Within r²SCAN, a Mg_Sn center in orthorhombic CaGa2Sn in Pnma, No. 62 (sublattice concentration 1/8) is found to have a lattice parameter a of 7.328 Å, a unit-cell parameter b of 4.468 Å, a c-axis lattice parameter of 11.42 Å, an average bond length at the dopant site (5 nearest neighbors) of 2.720 Å and a change in average atomic volume of -1.089 %.
triclinic SbTeSe in P-1, No. 2 was studied in GGA-PBEsol (remark: doubtful: the k-mesh, or the interpolation on it, may be too coarse), where its lattice parameter a equals 4.103 Å, its unit-cell parameter b equals 6.774 Å, its c-axis lattice parameter equals 7.186 Å and its mass density equals 6.321 g/cc.
An In_Sb center in cubic PtSbSe in P2_13, No. 198 (sublattice concentration 1/16) was studied in r²SCAN, where its lattice parameter a equals 6.383 Å, its average bond length at the dopant site (4 nearest neighbors) equals 2.706 Å and its change in average atomic volume equals -0.372 %.
orthorhombic CuCoNiO4 in Imma, No. 74 was studied in r²SCAN, where its lattice parameter a equals 5.674 Å, its unit-cell parameter b equals 5.723 Å and its c-axis lattice parameter equals 8.022 Å.
orthorhombic CdZn3S2Se2 in Amm2, No. 38 was studied in r²SCAN, where its lattice parameter a equals 3.996 Å, its unit-cell parameter b equals 7.968 Å and its c-axis lattice parameter equals 11.33 Å.
rhombohedral Cs5CuSb2 in R-3m, No. 166 was studied in HSE, where its lattice parameter a equals 6.500 Å, its c-axis lattice parameter equals 29.82 Å, its mass density equals 4.435 g/cc, its avg. NN distance r_NN equals 3.378 Å and its shortest nearest-neighbor distance equals 2.519 Å.
Within r²SCAN, Fe substituting for Mn in Y2MnNi4P3 in P-4m2 (1 in 4) is found to have a lattice parameter a of 3.864 Å, a c-axis lattice parameter of 9.568 Å, an average bond length at the dopant site (4 nearest neighbors) of 2.294 Å and a change in average atomic volume of -0.505 %.
Within r²SCAN, a Ba_Y center in monoclinic YWO4 in C2/c, No. 15 (sublattice concentration 1/4) is found to have a lattice parameter a of 7.291 Å, a unit-cell parameter b of 11.13 Å, a c-axis lattice parameter of 5.149 Å, an average bond length at the dopant site (8 nearest neighbors) of 2.668 Å and a change in average atomic volume of 5.937 %.
Within GGA-PBEsol, tetragonal Pt4Ni3Ga in I4/mmm, No. 139 is found to have a lattice parameter a of 3.844 Å, a c-axis lattice parameter of 14.28 Å, a mass density of 16.16 g/cc, an avg. NN distance r_NN of 2.608 Å and a shortest nearest-neighbor distance of 2.599 Å.
A Cr_Fe center in skutterudite BaFe4Sb12 (sublattice concentration 1/8) was studied in GGA-PBEsol, where its lattice parameter a equals 9.140 Å, its average bond length at the dopant site (6 nearest neighbors) equals 2.642 Å and its change in average atomic volume equals 1.230 %.
A N_B center in hexagonal ruthenium monoboride (RuB) in P-6m2, No. 187 (N doping level: 25%) was studied in r²SCAN, where its lattice parameter a equals 2.892 Å, its c-axis lattice parameter equals 2.777 Å, its average bond length at the dopant site (6 nearest neighbors) equals 2.161 Å and its change in average atomic volume equals -0.319 %.
rhombohedral Y3Sc4N7 in R-3m, No. 166 was studied in r²SCAN, where its lattice parameter a equals 3.306 Å and its c-axis lattice parameter equals 56.66 Å.
A Ni_Co center (16-fold site) in cubic ZrCo5 in F-43m, No. 216 (sublattice concentration 1/20) was studied in r²SCAN, where its lattice parameter a equals 6.709 Å, its average bond length at the dopant site (16 nearest neighbors) equals 2.804 Å and its change in average atomic volume equals -0.309 %.
tetragonal Sc4Ru3Si in P4/mmm, No. 123 was studied in r²SCAN, where its lattice parameter a equals 3.261 Å, its c-axis lattice parameter equals 12.49 Å, its mass density equals 6.391 g/cc, its avg. NN distance r_NN equals 2.744 Å and its shortest nearest-neighbor distance equals 2.700 Å.
Within r2SCAN+D3(BJ), I substituting for Te (next to 1 As and 2 Sb) in SbAsTe3 in Pnma (1 in 24) is found to have a lattice parameter a of 10.23 Å, a unit-cell parameter b of 4.196 Å, a c-axis lattice parameter of 14.76 Å, an average bond length at the dopant site (3 nearest neighbors) of 3.162 Å and a change in average atomic volume of 0.696 %.
Within r²SCAN, a Mo_Ta center in tetragonal HfTaAg in P4/nmm, No. 129 (sublattice concentration 1/8) is found to have a lattice parameter a of 3.398 Å, a c-axis lattice parameter of 9.716 Å, an average bond length at the dopant site (14 nearest neighbors) of 3.074 Å and a change in average atomic volume of -0.651 %.
Within r²SCAN, monoclinic Ru5Ge in P2/m, No. 10 is found to have a lattice parameter a of 3.778 Å, a unit-cell parameter b of 3.787 Å, a mass density of 11.57 g/cc, an avg. NN distance r_NN of 2.607 Å and an average distance from Ge to its 12 nearest neighbors of 2.730 Å.
Within r²SCAN, Ca2PdAu3Ga4 in C222 is found to have a lattice parameter a of 6.038 Å, a unit-cell parameter b of 6.086 Å and a c-axis lattice parameter of 10.79 Å.
Within r²SCAN, monoclinic Mg2Pb3S5 in C2/m, No. 12 is found to have a lattice parameter a of 6.892 Å, a unit-cell parameter b of 3.980 Å and a c-axis lattice parameter of 16.88 Å.
Within r²SCAN, hexagonal Pd3Ni3GeSi2 in P-62m, No. 189 is found to have a lattice parameter a of 6.122 Å, a c-axis lattice parameter of 3.546 Å, a mass density of 9.004 g/cc, an avg. NN distance r_NN of 2.375 Å and an average distance from Pd to its 11 nearest neighbors of 2.676 Å.
Sb substituting for Se (site 6 of 6) in HfZrPtSe6 in P3m1 (1 in 24) was studied in r2SCAN+rVV10, where its lattice parameter a equals 3.766 Å, its c-axis lattice parameter equals 17.67 Å, its average bond length at the dopant site (3 nearest neighbors) equals 2.620 Å and its change in average atomic volume equals 0.025 %.
A C_O center (next to 4 Gd) in cubic gadolinium stannate (Gd2Sn2O7) in Fd-3m, No. 227 (sublattice concentration 1/28) was studied in GGA-PBEsol, where its lattice parameter a equals 10.48 Å, its average bond length at the dopant site (4 nearest neighbors) equals 2.334 Å and its change in average atomic volume equals 0.868 %.
An In_Hf center in cubic RaSrHfSnO6 in F-43m, No. 216 (sublattice concentration 1/4) was studied in r²SCAN, where its lattice parameter a equals 8.308 Å, its average bond length at the dopant site (6 nearest neighbors) equals 2.133 Å and its change in average atomic volume equals 0.939 %.
Within r²SCAN, a Mg_Ag center in orthorhombic AgTaS3 in Cmcm, No. 63 (sublattice concentration 1/6) is found to have a lattice parameter a of 3.371 Å, a unit-cell parameter b of 13.96 Å, a c-axis lattice parameter of 7.841 Å, an average bond length at the dopant site (2 nearest neighbors) of 2.441 Å and a change in average atomic volume of -0.935 %.
Within HSE, an Y_Bi center in hexagonal Bi2Si3O9 in P6_3/m, No. 176 (sublattice concentration 1/4) is found to have a lattice parameter a of 6.759 Å, a c-axis lattice parameter of 9.753 Å, an average bond length at the dopant site (3 nearest neighbors) of 2.160 Å and a change in average atomic volume of -1.850 %.
Within r²SCAN, a Pt_V center in body-centered cubic vanadium (Pt doping level: 3.12%) is found to have a lattice parameter a of 2.984 Å, an average bond length at the dopant site (8 nearest neighbors) of 2.633 Å and a change in average atomic volume of 0.072 %.
Within r²SCAN, trigonal BaCa2MgSi2O8 in P-3, No. 147 is found to have a lattice parameter a of 5.425 Å and a c-axis lattice parameter of 6.800 Å. As measured, it has a = 5.427, c = 6.795 Å (diffraction).
Within HSE, Si substituting for Bi in Mg2BiPO6 in Cmcm (1 in 4) is found to have a lattice parameter a of 7.772 Å, a unit-cell parameter b of 12.01 Å, a c-axis lattice parameter of 5.222 Å, an average bond length at the dopant site (4 nearest neighbors) of 1.780 Å and a change in average atomic volume of -1.446 %.
monoclinic SrAg5Al7 in Cm, No. 8 was studied in r²SCAN, where its lattice parameter a equals 10.71 Å, its unit-cell parameter b equals 9.314 Å and its c-axis lattice parameter equals 5.499 Å.
As substituting for Ge (site 3 of 3) in Si4CGe3 in C2 (1 in 24) was studied in r²SCAN, where its lattice parameter a equals 11.67 Å, its unit-cell parameter b equals 5.252 Å, its c-axis lattice parameter equals 10.41 Å, its average bond length at the dopant site (4 nearest neighbors) equals 2.434 Å and its change in average atomic volume equals -0.168 %.
Within r²SCAN, a Ni_Pt center in tetragonal RhPtAg in P4/nmm, No. 129 (Ni doping level: 25%) is found to have a lattice parameter a of 2.737 Å, a c-axis lattice parameter of 11.98 Å, an average bond length at the dopant site (12 nearest neighbors) of 2.740 Å and a change in average atomic volume of -2.274 %.
A Na_Ca center in tetragonal Ca2PtZn3Ga4 in P-4m2, No. 115 (sublattice concentration 1/8) was studied in r²SCAN, where its lattice parameter a equals 4.194 Å, its c-axis lattice parameter equals 10.66 Å, its average bond length at the dopant site (16 nearest neighbors) equals 3.297 Å and its change in average atomic volume equals -0.104 %.